Calculated properties

| compound | space group | expt. | method | remark | result |
|---|---|---|---|---|---|
| barium nitride (Ba₂N) | R3̄m | - | r2SCAN+rVV10 | - | enthalpy of formation -0.64 eV atom⁻¹ |
| barium lanthanum selenide (BaLa₂Se₄) | I4̄2d | - | r2SCAN and r2SCAN+rVV10 | - | largest electro-optic tensor element r_ij 1.16 pm/V; max. electro-optic FOM (n³r) 23.5 pm/V; maximum electro-optic figure of merit n³r/ε (ε along the field) 1.15 pm/V |
| tin telluride (SnTe) | Pnma | - | r2SCAN with spin–orbit coupling | The undoped crystal's own electrons and holes change the coefficient by 10 μV/K or more up to 10¹⁸ per cm³ at 300 K, up to 10¹⁹ at 600 K and up to 10²⁰ at 900 K, and the second set's often at heavier doping and lower temperature too. Those values, of which some even have their sign reversed, hang on the gap, and on giving electrons and holes the same relaxation time. r2SCAN usually makes a gap too narrow. HSE06 gives these bands a gap of 0.37 eV | Seebeck coefficient S_c of the undoped material at 300 K 431 μV K⁻¹; Seebeck coefficient S_c of the undoped material at 600 K 274 μV K⁻¹; Seebeck coefficient S_c of the undoped material at 900 K 197 μV K⁻¹ |
| tungsten telluride (WTe₂) | P6̄m2 | WTe2 (Pmn21): Debye temperature = 134 K (from the heat capacity) | r2SCAN+rVV10 | - | phonon cut-off frequency ν_max 248 cm^-1; average phonon frequency 145 cm^-1; Debye characteristic temperature from the first moment of the phonon spectrum 278 K; width of the largest phonon bandgap 20 cm^-1; energy of zero-point lattice vibrations 26.9 meV atom⁻¹; gravimetric heat capacity at constant volume (298 K) 0.163 J/g·K |